Calculated properties

compound; symmetry; case; experiment; method; volume [Å³/atom]
cubic SrSnO3; Pm-3m; -; SrSnO3 (Pnma): volume 13.13 Å³/atom (diffraction); CHGNet 0.3.0 (machine-learned potential); 14
tetragonal Au-Zn compound AuZn2; I4/mmm; -; -; DFT-PBEsol; 15
PbAs2Sb2O9; I4/mmm; -; -; PET-OMat-S (machine-learned potential); 16
Cu4Al3GaO8; P-3m1; -; -; MACE-MPA-0 (machine-learned potential); 11
orthorhombic Mg-Cu compound Mg2Cu; Fddd; -2% uniaxial strain along [010]; unstrained Mg2Cu (Fddd): volume 18.22 Å³/atom (diffraction); PET-OMat-S (machine-learned potential); 18
orthorhombic Pb2AlNbO6 (lead aluminum niobium oxide); Pmm2; -; -; DFT (LDA); 12
tetragonal Ru-Pt-Ni-Al compound Ru4Pt2NiAl7; P4mm; at 12 GPa; -; PET-OMat-S (machine-learned potential); 13
VO2(R); -; +2% uniaxial strain along [001]; unstrained VO2 (P42/mnm): volume 9.77 Å³/atom (diffraction); DFT (LDA); 9
trigonal W-Ti-Rh-Al compound WTiRh3Al7; P312; -; -; PET-OMAD-S (machine-learned potential); 15
B2 YZn; -; -; volume 22.56 Å³/atom (diffraction); DFT-PBE; 23
cubic AuS (gold sulfide); F-43m; -; -; DFT-PBE; 23
orthorhombic ZrTeSe4; Cmmm; at 1.5 GPa; -; DFT-PBEsol; 27